Li2Tl (Cmcm, #63)
functional: DFT (PBE)
volume: 19 Å³/atom

Cs2AgPtCl5 (P4/mmm, #123)
functional: DFT-LDA
volume: 27 Å³/atom

MnCl2·2H2O (C2/m)
functional: r2SCAN+rVV10
volume: 13 Å³/atom
experimental value: volume 13.22 Å³/atom (diffraction)

Nb2B3Br15 (P3, #143)
functional: r2SCAN+D4
volume: 36 Å³/atom

Si2P2S (Cc, #9)
functional: HSEsol
volume: 20 Å³/atom

LuMg2In (P4/mmm)
functional: DFT (r2SCAN)
volume: 23 Å³/atom

Mn(NH3)2Br2 (C2/m, #12)
functional: r2SCAN+rVV10
volume: 13 Å³/atom

K2Ca3Cu2O4(CO3)2 (Cmce, #64)
functional: DFT (r2SCAN)
volume: 12 Å³/atom

SbF3 (Ama2, #40)
functional: r2SCAN+D4
volume: 16 Å³/atom
experimental value: volume 16.76 Å³/atom (diffraction)

AgCuS (Pbcm, #57)
functional: r2SCANh
volume: 20 Å³/atom
experimental value: AgCuS (Pmc21): volume 17.58 Å³/atom (13 K, diffraction)

Ti3Se2S2Br4 (P2/m)
functional: DFT (r2SCAN)
volume: 26 Å³/atom

BaPbTiO4 (P21)
functional: DFT (r2SCAN)
volume: 18 Å³/atom

BaAg2SiO4 (I222, #23)
functional: DFT (r2SCAN)
volume: 15 Å³/atom

Pb2FeCl2F4 (I4/mmm)
functional: DFT (r2SCAN)
volume: 18 Å³/atom

CuAuI4 (P2/c, #13), spin-paired calculation
functional: hybrid DFT (HSE06)
volume: 40 Å³/atom

NaLi2Sb (Fm-3m)
functional: DFT (r2SCAN)
volume: 20 Å³/atom